Within HSE06, La2TiZnAs2O2 [P-4m2] (remark: without LO-TO splitting) is found to have a highest zone-center phonon frequency of 434 cm-1. Within PBEsol+DMFT, CrVMoN3 [P3m1, No. 156] is found to have a largest lasting moment of a d shell in the paramagnet of 1.707 μB and a largest instantaneous moment of a d shell of 2.391 μB. Within PBEsol, Pd2Ni [I4/mmm] (spins alternating (110) planes) is found to have a calculated band gap of 0.00 eV. Within PET-OMat-S (machine-learned potential), Co3Ni3GeSi5 [Pmm2, No. 25] (-0.5% (001) biaxial strain) is found to have a volume of 11.6 Å³/atom. Within PBEsol, KGdRu2O6 [P4/mmm] (on the lattice of KLaRu2O6) (remark: doubtful) is found to have a largest spin moment on one atom of 6.768 μB. Within PBEsol, BaTiP2 [P4/nmm, No. 129] is found to have a lattice constant a of 4.683 Å, a lattice constant c of 8.966 Å, a density of 4.174 g/cm³ and a mean distance to the nearest neighbour of 2.541 Å. Within PBEsol, Pt5Ag [P4/mmm, No. 123] is found to have a density of states within about 0.2 eV of the Fermi level of 1.423 states/eV per atom. Within HSE06, L12 TiAl3 [Pm-3m, No. 221] (-1% [110] uniaxial strain) is found to have a calculated band gap of 0.00 eV. Experiment gives unstrained TiAl3 (phase not stated) a band gap of 0 eV (metallic, no gap). Within SCAN+rVV10, PdIn [C2/m] is found to have a density of states within about 0.2 eV of the Fermi level of 0.345 states/eV per atom and an energy relative to the CsCl type structure of -6.11 meV/atom. Within MACE-MPA-0 (machine-learned potential), TaCu2 [Fd-3m, No. 227] is found to have a longitudinal speed of sound in a polycrystal of 4.462 km/s, a transverse speed of sound in a polycrystal of 2.251 km/s and an elastic Debye temperature of 314.3 K. Ca2SmIr [Cmcm] was studied in r2SCAN+SOC, where its density of states within about 0.2 eV of the Fermi level equals 1.160 states/eV per atom, its largest spin moment on one atom equals 5.358 μB and its largest orbital moment on one atom, in size equals 0.631 μB. Within r2SCAN, HfH2S2 [C2/m, No. 12] (remark: doubtful: it includes the strain energy of another functional's geometry) is found to have a formation energy of -1.09 eV/atom. Within PBEsol+DMFT, Fe4AlSi3 [P4/mmm, No. 123] (-1.6% (100) biaxial strain) is found to have a largest lasting moment of a d shell in the paramagnet of 0.093 μB, a largest instantaneous moment of a d shell of 1.540 μB and a mass enhancement of the quasiparticles of 1.253. Pt4SiGe3 [Pmm2, No. 25] was studied in vdW-DF-cx, where its calculated band gap equals 0.00 eV. Cs3SO4H [P-43m, No. 215] was studied in HSE06, where its Poisson's ratio (Hill average) equals 0.263, its longitudinal speed of sound in a polycrystal equals 2.953 km/s, its transverse speed of sound in a polycrystal equals 1.675 km/s and its elastic Debye temperature equals 191.9 K. Within r2SCAN, TaTi3C2Si2 [Pmm2, No. 25] is found to have a lattice constant a of 3.031 Å, a lattice constant b of 5.696 Å, a lattice constant c of 6.412 Å, a density of 6.071 g/cm³ and a mean distance to the nearest neighbour of 2.286 Å. Within WC, TiFePt2 [I4/mmm, No. 139] is found to have a density of states within about 0.2 eV of the Fermi level of 0.608 states/eV per atom, a mean Fermi velocity of 4.120 10⁵ m/s, a spin polarisation near the Fermi level of -31.76 % and a largest spin moment on one atom of 2.681 μB. Within HSE06, HfO2 [P4_2/nmc, No. 137] (+1.6% [110] uniaxial strain) is found to have a mean transverse strain of -0.278 %. Within HSE06, FeCu3 [I4/mmm, No. 139] is found to have a density of states within about 0.2 eV of the Fermi level of 0.194 states/eV per atom, a spin polarisation near the Fermi level of 20.64 % and a largest spin moment on one atom of 3.483 μB. NpBr3 [P63/m] (+1.6% biaxial strain in the (0001) plane) was studied in PBEsol, where its lattice constant a equals 7.912 Å, its lattice constant c equals 4.276 Å, its density equals 6.831 g/cm³, its mean distance to the nearest neighbour equals 2.991 Å, its shortest distance from Br to its first shell of neighbours equals 2.991 Å and its longest distance from Br to its first shell of neighbours equals 3.623 Å. In the lab, unstrained NpBr3 (P63/m) shows a = 7.917, c = 4.382 Å (diffraction). In the lab, unstrained NpBr3 (α, hexagonal, P63/m) shows a density of 6.62 g/cm³. Ti2Nb2MoNi [P4mm, No. 99] (+3% (110) biaxial strain) was studied in EV93, where its density of states within about 0.2 eV of the Fermi level equals 1.035 states/eV per atom. Within LDA, NaCl-type NpSe is found to have a net magnetic moment of 2.00 μB/atom. Within rVV10, C3H20N4O10 [Fmm2] (at 2 GPa) (remark: without LO-TO splitting) is found to have a highest zone-center phonon frequency of 3384 cm-1. Within LDA, FeB-type MnB [Pnma, No. 62] (up-up-down-down spin configuration) is found to have a largest spin moment on one atom of 1.149 μB.